According to hybrid DFT (HSE06), Ir7Ni5 in Pmm2 (on the lattice of Co7Ni5) has a calculated band gap of 0.0 eV.
At the DFT-PBEsol level, In2PbFeCl6 (indium lead iron chloride) in R-3 (-2.4% [11-20] uniaxial strain, lateral dimensions fixed) (remark: doubtful) shows a mean density of states in a window of roughly ±0.2 eV centred on E_F of 0.744 states/eV per atom.
According to HISS, MnFe3Ni12 in P4/mmm has a calculated band gap of 0.0 eV.
According to BLYP, PtCd3 intermetallic in I4/mmm has an average volume per atom of 21 A^3/atom.
At the HSE12 level, Cs2SnCl2At2 in I4/mmm (at 0.5 GPa) shows an electron effective mass m* of 0.28 m_e.
According to r²SCAN+rVV10, TaNb2WTe8 in P-6m2 has an E_f of -0.4 eV per atom.
At the PBEsol+DMFT level, MnC4N6 in P4_2/mnm (remark: not the ground state) shows a largest lasting magnetic moment of any d shell in the paramagnetic regime of 4.739 μB and a largest instantaneous d-shell magnetic moment of 4.767 μB.
According to DFT-PBEsol, Li2BaSiSe4 in I-42m has an E_f of -1.2 eV per atom.
At the DFT-PBEsol level, Ba2Rh2Zn in C2/c shows a mean density of states in a window of roughly ±0.2 eV centred on E_F of 0.416 states/eV per atom and a relative energy vs. the R-3m polymorph of 17.00 meV atom⁻¹.
According to PET-OMat-S (machine-learned potential), Ba5Mg intermetallic in Cmmm has a G_Hill of 6.00 GPa, a Hill Young's modulus E_H of 14.87 GPa, a relative energy vs. the C2/m polymorph of 30.89 meV atom⁻¹, a Poisson's ratio (Hill) of 0.238, a polycrystalline longitudinal elastic wave velocity v_l of 2.207 km s⁻¹ and a speed of sound (shear waves, polycrystal) of 1.294 km s⁻¹.
According to hybrid DFT (HSE06), Mg3IrAu2 in P4/mmm has a mean density of states in a window of roughly ±0.2 eV centred on E_F of 0.209 states/eV per atom.
At the WC level, B8 AlP (-2.25% (11-20) biaxial strain) shows a calculated band gap of 0.0 eV. When unstrained AlP (F-43m) is measured, the band gap is 2.45 eV (300 K, indirect absorption edge).
According to DFT (r2SCAN), Sr3Pb3N2Bi2 in P-3m1 (remark: doubtful: the gap is so narrow that the bands may be crossed or inverted) has a calculated band gap of 0.1 eV.
At the DFT (r2SCAN) level, CuAu5In2 intermetallic in Pmm2 ((010) plane strained biaxially by +2%, remaining dimensions unchanged) shows an elastic strain energy of 10.30 meV atom⁻¹ and a mean biaxial stress (tension positive) of 4.385 GPa.
At the DD-RSH-CAM level, LaLuAl2O6 in P-3m1 (at 5 GPa) shows a calculated band gap of 6.6 eV.
At the DFT (r2SCAN) level, NbTiCo10 in R-3 (remark: doubtful) shows a magnetic moment of 1.1 Bohr magnetons per atom.
At the optB88-vdW level, Ga2S3 in I41md (-2% uniaxial strain along [001]) shows a calculated direct gap E_g,dir of 2.531 eV. When unstrained Ga2S3 (Cc) is measured, the band gap is 2.8 eV.
According to r²SCAN+D3(BJ), BrF5 in Cmc2_1 (remark: doubtful: two programs disagree under rev-vdW-DF2) has an average volume per atom of 14 A^3/atom.
According to PET-OMat-S (machine-learned potential), RhMn3Ag2 intermetallic in Pm (remark: doubtful) has an E_f of 0.2 eV per atom.
According to PET-OMat-S (machine-learned potential), Li2NiBr5 (lithium nickel bromide) in Cm (-0.8% (010) biaxial strain) has an average volume per atom of 26 A^3/atom.
At the r²SCAN+SOC level, W2Mo intermetallic in Cmcm (+1.6% (001) biaxial strain) shows a mean density of states in a window of roughly ±0.2 eV centred on E_F of 0.427 states/eV per atom.
At the WC level, Mg3CdZn3O7 (magnesium cadmium zinc oxide) in R3m shows a calculated band gap of 0.7 eV.
At the MACE-MPA-0+D3(BJ) (machine-learned potential) level, InScZnO4 in R3m shows an E_f of -2.4 eV per atom.
According to DFT (r2SCAN), LaAu2CdGa2 intermetallic in P-3m1 (uniaxial strain ε = +3% along [0001]) has an a of 4.440 Å, a c lattice constant of 7.537 Å, a ρ of 10.13 g/cm3, a ⟨d_NN⟩ of 2.757 Å, a shortest La–neighbor distance in the first coordination shell of 3.280 Å and a d_max from La to its first coordination shell of 3.768 Å.